formula, symmetry, system, functional, remark, magnetic moment [Bohr magnetons per atom], experiment
NpOI, P4/nmm, -, rVV10+SOC, -, 1.24, -
Fe₂Co₃Pd₂, "C2/m, #12", -, PBEsol, -, 1.59, -
Cs₂CdNiF₆, "Fm3̄m, #225", -, mBJ, not the ground state, 0.20, -
MnFe₄, "Fmmm, #69", -, LDA, -, 1.81, -
CaMnRhP2, I-4m2, "(100) surface, 3.9 Å film", MS-B86bl, -, 0.80, -
YRuCo₂Ga₄, "R3̄m, #166", "(101̄0) face, 3.5 Å film", HSE06, -, 0.43, -
Rb4IrO4, C2/m, "(010) surface, 9.7 Å film", HSE06, doubtful: two programs disagree under PBEsol, 0.33, -
MnFe₃Ni₂, "P4mm, #99", "(110) face, 8.0 Å film", r²SCAN, -, 2.41, -
Nb₂V₃Mo₂, "R3̄m, #166", "(0001) face, 6.2 Å film", PBEsol, -, 0.46, -
MnFe2Ni3, P4/nmm, "(100) surface, 3.5 Å film", HSE06, -, 2.19, -
ScCo₄Sb₂, "P4₂/mnm, #136", "(100) face, 10.9 Å film", r²SCAN, -, 0.95, -
MnFeAl₂, "Cmcm, #63", -, r²SCAN, -, 0.67, "MnFeAl2 (alloy, Pm-3m): saturation moment per atom = 0.44 μB (2 K, SQUID)"
MnCoPtGa, "F4̄3m, #216", -, HSEsol, -, 1.33, -
CoPt₅, "Cmmm, #65", -, N12, -, 0.58, -
LiMnIrO₆, "P312, #149", "(112̄0) face, 7.5 Å film", r²SCAN, doubtful, 0.19, -
NaLi₂CrO₄, "I4̄2m, #121", "(100) face, 5.0 Å film", HISS, -, 0.12, -
RhNi₄Cu₄, "I4/mmm, #139", "(110) face, 10.7 Å film", r²SCAN+rVV10, -, 0.37, -
MnCoCdSi, "P4mm, #99", "(110) face, 5.8 Å film", LDA, -, 0.79, -
Fe₂Sb₃, "R3̄c, #167", "(101̄1) face, 10.4 Å film", HISS, -, 0.96, -
Eu₂O₂S, "P3̄m1, #164", -, HSE06, -, 2.40, -
YFe₂Ge₂, "I4/mmm, #139", "(100) face, 3.9 Å film", HSE06, -, 1.00, -
BaMnCoP₂, "I4̄m2, #119", "(100) face, 5.7 Å film", PBEsol, -, 0.51, -
Sr2CoMoO6, I4/m, -, r²SCAN+rVV10, -, 0.30, -
FeCu₂Al₄, "R3̄m, #166", "(0001) face, 13.2 Å film", PBEsol+SOC, doubtful, 0.00, -
Zr₃O₂, -, "thin film exposing the (101̄1) face, about 12 Å thick, with Ti for the outermost Zr", HSE06, -, 0.08, -
Mo2Ru3Ni, P-6m2, -, LDA, -, 0.00, -
fcc Ni, -, "(111) face, 12.0 Å film", r²SCAN, -, 0.76, -
CuCl₄, "C2/m, #12", -, rev-vdW-DF2, -, 0.20, -
IrRh₂CoAl₄, "R3̄m, #166", "(101̄0) face, 3.6 Å film", HSE06, -, 0.21, -
MgVN2, R-3m, "(11-20) surface, 8.7 Å film", HSE06, -, 0.25, -
VAlF₅, "Immm, #71", "(001) face, 3.8 Å film", HSEsol, -, 0.43, -
Ba₂VS₄, "I4/mmm, #139", "(001) face, 15.6 Å film", r²SCAN, -, 0.14, -